Simulation summary

Crystal & Space group & Case & Functional & Result & expt. \\
\hline
Cd4HgZnSe6 & P3m1 & In substituting for Cd (site 3 of 4), 1 in 16 & DFT (LDA) & theoretical gap between filled and empty levels 0.000 eV & - \\
BaCuSi (barium copper silicide) & P2₁3 & - & hybrid DFT (HSE06) & theoretical band gap 0.0 eV & - \\
Cu₂Ca₃O₄Br₂ & I4/mmm & two-dimensional crystal, 2 monolayers & rVV10 & cleavage energy 0.4 J/m2 & - \\
IrCuB (iridium copper boride) & Fdd2 & - & DFT (r2SCAN) & volume 12 Å³/atom & volume 11.74 Å³/atom (diffraction) \\
HfZr₂Ru₃ intermetallic & P3̄m1 & (101̄0) facet, 11.8 Å thick layer & HISS & density of states within about 0.2 eV of the Fermi level 0.260 states/eV per atom & - \\
Ag₃SiTe₄ & Pmn2₁ & (110) facet, 11.3 Å thick layer & DFT (LDA) & work function 5.2 eV & - \\
A15 Nb₃Ge & - & vanadium-on-Nb substitution, 1 out of 24 & PET-OMat-S (machine-learned potential) & substitution energy 0.2 eV & - \\
Ca₂MgZn₄Al₃ intermetallic & P4̄m2 & neutral Ca_Al (5-fold site), 30-atom supercell & r2SCAN+D3(BJ)-ATM & density of states within about 0.4 eV of the Fermi level 0.416 states/eV per atom & - \\